Computed values

At the r2SCAN level, Ag5Au2Ge (space group Pbam, orthorhombic) shows an electrons per atom (filled shells, Ge 4p) of 3.1 and a band centre from the Fermi level (filled shells, Ge 4p) of -3.66 eV. According to r2SCAN, B2CaLaPt8 (space group P6/mmm, hexagonal) has an interband ε2 (0.5 eV) of 80, an interband ε2 (0.75 eV) of 46, an interband ε2 (1 eV) of 39, an interband ε2 (1.25 eV) of 35, an interband ε2 (1.5 eV) of 20 and an interband ε2 (2 eV) of 20. According to r2SCAN, CuNi3 (space group Cmmm, orthorhombic) has a reflectance (450 nm) of 61 %, a reflectance (550 nm) of 65 %, a reflectance (633 nm) of 68 % and a reflectance (650 nm) of 69 %. According to r2SCAN+rVV10, AcBi2Cs3Se6 (space group C2/m, monoclinic) has an electron density of states mass of 0.87 m_e, an effective density of conduction states at 300 K of 2e+19 per cm³, a distance to the next conduction band of 0.70 eV, a hole mass of 2.0 m_e, a hole density of states mass of 4.7 m_e and an effective density of valence states at 300 K of 2.5e+20 per cm³. At the r2SCAN+rVV10 level, Ba10Cl4IN5 (space group R-3m, rhombohedral) shows an electrons per atom (filled shells, Ba 5p) of 5.9, a band centre from the valence band top (filled shells, Ba 5p) of -12.62 eV, an electrons per atom (filled shells, N 2p) of 4.8, a band centre from the valence band top (filled shells, N 2p) of -0.49 eV, an electrons per atom (filled shells, I 5p) of 5.7 and a band centre from the valence band top (filled shells, I 5p) of -3.26 eV. According to r2SCAN, CaMg9Pd3 (space group C2/m, monoclinic) has an interband ε2 (0.5 eV) of 137, an interband ε2 (0.75 eV) of 61, an interband ε2 (1 eV) of 38, an interband ε2 (1.25 eV) of 22, an interband ε2 (1.5 eV) of 14 and an interband ε2 (2 eV) of 7.5. At the r2SCAN level, Ir3NbTi4 (space group Pmmm, orthorhombic) shows a mean Bader basin volume (Ti) of 9.5 Å³, a mean Bader basin volume (Nb) of 17.9 Å³ and a mean Bader basin volume (Ir) of 22.0 Å³. At the r2SCAN level, Sc2Ir3PtSi4 (space group P-4m2) (remark: metallic, and in good metals electrons carry most of the heat) shows a bulk over shear modulus of 3.12, a longitudinal sound speed of 5.24 km/s, a transverse sound speed of 2.49 km/s, a mean sound speed of 2.80 km/s, a Debye temperature of 331 K and a minimum lattice thermal conductivity of 0.90 W/(m K). According to r2SCAN+rVV10, Cl4Cs3I3Pb2 (space group Immm, orthorhombic) has a field gradient Vzz (Pb) of 6.48 ×10²¹ V/m² and a field gradient's asymmetry (Pb) of 0.11. At the r2SCAN+rVV10 level, AgBr4K (space group C2/c, monoclinic) shows an electron density of states mass of 4.9 m_e, an effective density of conduction states at 300 K of 2.7e+20 per cm³, a distance to the next conduction band of 0.00 eV, a hole mass of 2.5 m_e, a hole density of states mass of 7.2 m_e and an effective density of valence states at 300 K of 4.8e+20 per cm³. According to r2SCAN, Mg4Rh7P6 (space group Im-3m) has a plasma frequency of 2.43 eV, a rms Fermi velocity of 3.37 ×10⁵ m/s and a resistivity times mean free path of 30.3 ×10⁻¹⁶ Ω m². According to r2SCAN, Gd3CoAlS7 (space group P63) has an elastic constant (C11) of 111 GPa, an elastic constant (C12) of 35.2 GPa, an elastic constant (C13) of 47.1 GPa, an elastic constant (C33) of 105 GPa and an elastic constant (C44) of 38.5 GPa. At the r2SCAN+U level, manganese tungstate (space group P21/c, monoclinic) shows an energy of formation of -2.2 eV/atom. Experiment gives MnWO4 (monoclinic, P2/c) a formation enthalpy of -1305 kJ/mol, or -2.254 eV/atom (298 K). At the r2SCAN level, TlUO3F (space group P21/m) shows a mean electron mass of 25.00 m_e. At the r2SCAN level, MgRuSn (space group I4mm, tetragonal) shows a reflectance (450 nm) of 50 %, a reflectance (550 nm) of 56 %, a reflectance (633 nm) of 55 % and a reflectance (650 nm) of 53 %. According to r2SCAN, Ni2AuAl (space group P4/mmm) (remark: metallic, and in good metals electrons carry most of the heat) has an electronic thermal conductivity by Wiedemann Franz at 300 K of 33 W/(m K), a bulk over shear modulus of 2.17, a longitudinal sound speed of 5.25 km/s, a transverse sound speed of 2.80 km/s, a mean sound speed of 3.13 km/s, a Debye temperature of 399 K and a minimum lattice thermal conductivity of 1.1 W/(m K). According to HSE06, Al3F12K2Rb (space group R-3m, rhombohedral) has a theoretical band gap of 8.9 eV. At the r2SCAN level, Au3Ba2In4Zn (space group P-4m2, tetragonal) shows a theoretical band gap of 0.0 eV. At the r2SCAN+rVV10 level, AmBr6NaRb2 (space group Fm-3m, cubic) shows an effective density of valence states at 300 K of 5.4e+20 per cm³, a distance to the next valence band of its spin of 0.00 eV and a distance to the valence top of the other spin of 0.99 eV. According to r2SCAN, BaAg6O4 (space group Pnna) has a volume of 18 Å³/atom. As measured, BaAg6O4 (Pnna) has a volume of 17.40 Å³/atom (diffraction). At the r2SCAN+rVV10 level, Br4Cs2F2Zr (space group C2/m, monoclinic) shows a mean electron mass of 3.10 m_e. According to r2SCAN+rVV10, La4S8Y3 (space group C2/m, monoclinic) has a plasma frequency of 3.61 eV, a rms Fermi velocity of 5.72 ×10⁵ m/s, a resistivity times mean free path of 23.1 ×10⁻¹⁶ Ω m², a lowest plasma frequency of 3.57 eV, a highest plasma frequency of 3.69 eV and a resistivity times mean free path along best axis of 22.4 ×10⁻¹⁶ Ω m². According to r2SCAN+U+rVV10, Tl2NiCl5 (space group P4/mmm) has a mean electron mass of 2.40 m_e. According to r2SCAN+rVV10, Cl4Mo3S7 (space group P21/c, monoclinic) has an electron mass (along c) of 0.75 m_e, an electron mass (along b) of 2.7 m_e and an electron mass (normal to the bc plane) of 26 m_e. At the r2SCAN level, Cl3O8Rb3S2Sn2 (space group C2/m, monoclinic) shows an elastic constant (C46) of 1.2 GPa. According to r2SCAN+U, As3ClMn5O12 (space group P63/m, hexagonal) has an energy of formation of -1.8 eV/atom. According to r2SCAN, HoLiO2 (space group P21/c, monoclinic) has a mean electron mass of 0.47 m_e. According to r2SCAN+U, Ac3FeO6 (space group Cmc21, orthorhombic) has a field gradient Vzz (Fe) of -4.02 ×10²¹ V/m² and a field gradient's asymmetry (Fe) of 0.57. According to r2SCAN shifted to the HSE06 gap+SOC, Na3ScTe6Y2 (space group C2/m, monoclinic) has a theoretical onset above band gap of 0.74 eV, an onset of direct absorption at 10 per μm of 2.53 eV, a direct absorption at 589 nm of 0.68 per μm and an efficiency of an ideal solar cell 0.5 μm thick by direct absorption of 11.7 %. According to r2SCAN+U, AgCl6MgMn (space group P-31c, trigonal) has a resistivity times mean free path along worst axis of 126 ×10⁻¹⁶ Ω m² and a spin polarisation of current of 100 %. At the r2SCAN+U level, BaIrNiO6 (space group P312, trigonal) shows a field gradient Vzz (Ba) of -18.1 ×10²¹ V/m², a field gradient's asymmetry (Ba) of 0.00, a quadrupole coupling size (Ba) of 103 MHz, a highest NQR line (Ba) of 51.6 MHz, a field gradient Vzz (Ni) of -0.121 ×10²¹ V/m² and a field gradient's asymmetry (Ni) of 1. At the r2SCAN level, Cs2H2O4Pu (space group P-1, triclinic) shows an energy above hull of 93 meV/atom, a cohesive energy of 4.33 eV/atom, a density of 5.98 g/cm³ and a formation energy with spin-orbit coupling of -2.050 eV/atom.